Crystal  Space group  Case  Method  Remark  Result  observed
LiI  Fm-3m, cubic  +2% [001] uniaxial strain  GW (G₀W₀@PBE)  -  calculated VBM–CBM gap 5.98 eV  unstrained LiI (NaCl structure, Fm-3m): band gap = 6.1 eV
AlB2-type TiB2  -  +2.4% [1-100] uniaxial strain  PBEsol  -  unit-cell parameter a 3.071 Å; c 3.170 Å; mass per unit volume 4.516 g/cm³; mean NN distance 1.955 Å; smallest first-neighbour distance of titanium 2.361 Å; maximum distance from Ti to its first-shell neighbors 2.388 Å  unstrained TiB2 (P6/mmm): density = 4.5 g/cm³ (pore-free); unstrained TiB2 (hexagonal, P6/mmm): a = 3.03, c = 3.229 Å
Tl  P6_3/mmc, hexagonal  -  PBE  without LO-TO splitting  maximum zone-center phonon frequency (no LO-TO splitting) 82 cm⁻¹  -
fluorite-type LaH2  Fm-3m  -  LDA  -  compression modulus 70 GPa  bulk modulus = 66.7 GPa (at room temperature, by high-pressure x-ray diffraction)
TiTaRu2  P4/mmm, tetragonal  -  SevenNet-l3i5 (machine-learned potential)  -  lowest ω_opt(Γ) (< 0 if imaginary) -91.41 cm⁻¹  -
calcite-type MgCO3  -  -  PBEsol+D3(BJ)  -  volume 9.2 A^3/atom  volume = 9.32 Å³/atom (diffraction)
NaCl-type NaH  -  -  WC  -  calculated smallest valence-to-conduction band gap at the same k-point 4.571 eV  -
cubic BP  -  -  r2SCAN  -  electron effective mass m* 0.30 m₀  electron mass = 0.67 m_e (zincblende, 300 K)